Calculated properties

Ir4 La3 P4 (Immm, orthorhombic) / DFT (r2SCAN) / formation energy: -1.2 eV/atom
Cr1 Mn2 O9 Pb2 (P-1, triclinic) / r2SCAN+U / bulk modulus: 68 GPa
In5 La2 Zn3 (Ibam, orthorhombic) / DFT (r2SCAN) / interband ε2 (3 eV): 16 / interband ε2 (5 eV): 5.5
C6H8NO3P (P2_1, monoclinic) / r2SCAN+rVV10 / volume: 9 Å³/atom [experiment: volume = 9.73 Å³/atom (200 K, diffraction)]
Ge2 In1 Pt7 (I4/mmm, tetragonal) / DFT (r2SCAN) / states at Fermi level with spin-orbit coupling: 0.36 per eV per atom
S6 Ti1 Zr2 (C2/m, monoclinic) / r2SCAN+rVV10 / electron mass within layers: 0.71 m_e / electron density of states mass: 1.9 m_e / effective density of conduction states at 300 K: 6.8e+19 per cm³ / distance to the next conduction band: 0.22 eV / hole mass: 0.74 m_e / hole mass within layers: 2.6 m_e
C24H30O18P6Tb2 (P-1, triclinic) / r2SCAN+rVV10 / mean Bader charge (Tb): 2.34 e / mean Bader charge (H): 0.18 e / mean Bader charge (C): -0.20 e / mean Bader charge (P): 3.66 e / mean Bader charge (O): -1.52 e
Cr3As (Pm-3n) / DFT (r2SCAN) / bulk modulus: 48 GPa
Bi1 Ca1 F1 Se2 (P4/nmm, tetragonal) / r2SCAN+rVV10 / electron density of states mass: 0.95 m_e / effective density of conduction states at 300 K: 2.3e+19 per cm³ / distance to the next conduction band: 0.07 eV / hole mass: 0.20 m_e / hole density of states mass: 1.3 m_e / effective density of valence states at 300 K: 3.7e+19 per cm³
Br4 Cl2 Mo1 Tl2 (C2/m, monoclinic) / r2SCAN+U+rVV10 / sizes of spin moments (with spin-orbit coupling, Mo): 1.46 μB
Mo2 O6 Sc1 (P2_1, monoclinic) / r2SCAN+U / electron density of states mass: 4.8 m_e / effective density of conduction states at 300 K: 2.6e+20 per cm³ / distance to the next conduction band of its spin: 0.00 eV / hole mass: 1.6 m_e / hole density of states mass: 2.6 m_e / effective density of valence states at 300 K: 1.1e+20 per cm³
P1 Pt3 Y1 (I4mm, tetragonal) / DFT (r2SCAN) / permittivity at 633 nm (ε1): -5.1 / permittivity at 633 nm (ε2): 17
Ba2 Bi2 Cu1 F14 Mg1 (C2/c, monoclinic) / r2SCAN shifted to the HSE06 gap / onset of direct absorption at 1 per μm: 7.26 eV / calculated onset above band gap: 2.49 eV / onset of direct absorption at 10 per μm: 8.10 eV / direct absorption at 589 nm: 0.00 per μm / efficiency of an ideal solar cell 0.5 μm thick by direct absorption: 0.0 %
PuPt2 (Fd-3m) / DFT (r2SCAN) / reflectance (450 nm): 57 % / reflectance (550 nm): 56 % / reflectance (633 nm): 56 % / reflectance (650 nm): 57 %
BaNbS3 (Pm-3m) / DFT (r2SCAN) / nearest neighbours (Nb–S): 2.44 Å / nearest neighbours (Ba–S): 3.45 Å
ordered SnSb0.8As0.2 (I4/mmm, tetragonal) / r2SCAN+rVV10 / plasma frequency: 7.58 eV / rms Fermi velocity: 13.1 ×10⁵ m/s / resistivity times mean free path: 11.8 ×10⁻¹⁶ Ω m² / lowest plasma frequency: 7.57 eV / highest plasma frequency: 7.60 eV / resistivity times mean free path along best axis: 11.5 ×10⁻¹⁶ Ω m²